## TiZrHfS6 (Cm)
PET-OMAD-S+D3(BJ) (machine-learned potential) results
remark: without LO-TO splitting
maximum zone-center phonon frequency (no LO-TO splitting): 354 1/cm

## 2H-tungsten disulfide (P6_3/mmc)
evGW@r²SCAN results
calculated min. direct gap: 2.456 eV
measured: smallest direct gap = 1.97 eV (roughly, as the A exciton's energy, at an unstated temperature, by spectroscopic ellipsometry, on exfoliated multilayer flakes)

## ZnB2GeO6 (R-3)
HSE06 hybrid DFT results
ΔEf: -2.06 eV per atom

## K2Mg2PAs (P4mm)
PET-OMAD-S (machine-learned potential) results
mean atomic volume: 25.4 Å^3/atom

## Ga2FeSi (P6_3/mmc)
PET-OMat-S (machine-learned potential) results
remark: without LO-TO splitting
maximum zone-center phonon frequency (no LO-TO splitting): 365 1/cm

## InRbBr6 (P1)
HSE06 hybrid DFT results
ΔEf: -1.04 eV per atom

## Mg2CdZnSe4 (Pmm2)
DFT (PBEsol) results
mean atomic volume: 25.6 Å^3/atom

## SnNbS2Se2 (P-6m2)
DFT-LDA results
mean atomic volume: 20.5 Å^3/atom

## GaPt (Pm-3m)
DFT (PBEsol) results
near-Fermi-level density of states (DOS, window half-width ≈ 0.4 eV): 0.425 states/eV per atom
highest zone-center phonon frequency of the computed cell: 182.3 1/cm

## Ti2LiAs3 (P-4m2)
rSCAN results
mean atomic volume: 16.3 Å^3/atom

## Al2AgNaS2Te2 (C2)
DFT (PBEsol) results
electron band mass: 0.21 m0

## RbScO2 (P4/nmm), at 3 GPa
RPA@r²SCAN results
H − H(P63/mmc): 106.3 meV/atom